Calculated properties

| Crystal | Space group | Functional | Remark | Volume [Å³/atom] | observed |
|---|---|---|---|---|---|
| Cu$_2$SiTe$_3$ | Fdd2 | PBEsol | - | 25.5 | - |
| CdGeN2 | I-42d | HSE06 | - | 13.0 | - |
| W2SiC | Pmm2 | r2SCAN | - | 13.1 | - |
| CsCl-type LaIn | Pm$\bar{3}$m | LAK | - | 33.3 | - |
| ordered FrBr$_{0.4}$I$_{0.6}$ | C2/m | PBEsol | - | 54.8 | - |
| alpha-OsP$_4$ | P2$_1$/c | MACE-MPA-0 (machine-learned potential) | - | 15.3 | - |
| PtInGa | F-43m | PBEsol | - | 19.5 | - |
| Hg8SeS3Te4 | C2 | MACE-MPA-0 (machine-learned potential) | - | 32.5 | - |
| Pd$_3$Au$_5$ | Cmmm | EAM (force field) | - | 16.1 | - |
| rock-salt AlP | Fm-3m | PET-OMAD-S (machine-learned potential) | - | 15.9 | - |
| Hg$_2$SrZnO$_4$ | P2/m | r2SCAN | - | 16.5 | - |
| FrCrSe$_2$ | R$\bar{3}$m | r2SCAN | - | 27.3 | - |
| KMo3Te3 | P63/m | r2SCAN | doubtful: two programs disagree under PBEsol | 27.4 | - |
| In$_2$AlTeSe$_2$ | Cm | rev-vdW-DF2 | - | 30.3 | - |
| BaPtZn | P6$_3$/mmc | PBEsol | - | 25.1 | - |
| MgS2C2O6F6 | R-3 | r2SCAN+D3(BJ) | - | 12.9 | - |
| MgPdGa | I4mm | MACE-MPA-0 (machine-learned potential) | - | 16.3 | - |
| Hf2Pt3S7Se3 | Cm | rVV10 | - | 21.9 | - |
| ordered Ta$_{0.5}$Nb$_{0.5}$Ir$_2$ | P1 | PBEsol | - | 15.1 | - |
| PbO$_2$ | I4/m | r2SCAN | - | 17.8 | PbO2 (P42/mnm): volume 13.88 Å³/atom (diffraction) |
| Pt$_2$NiCu$_5$ | R3m | EAM (force field) | - | 12.2 | - |
| WNiP | P-62m | HSE06 | - | 12.1 | - |
| KGdTe4 | P4/nbm | r2SCAN | - | 34.8 | volume 33.85 Å³/atom (diffraction) |
| ordered ScSbSe$_{1.5}$S$_{1.5}$ | Pm | LDA | - | 23.3 | - |